Calculated properties

In4 P6 S18 (#14) was studied in optB88-vdW, where its volume equals 22.9 Å³/atom. Experimentally, it has a volume of 22.39 Å³/atom (diffraction).
CdI2-type cobalt dibromide was studied in BEEF-vdW, where its bulk modulus equals 17 GPa. In the lab, CoBr2 (P-3m1) shows a bulk modulus of 24.9 GPa.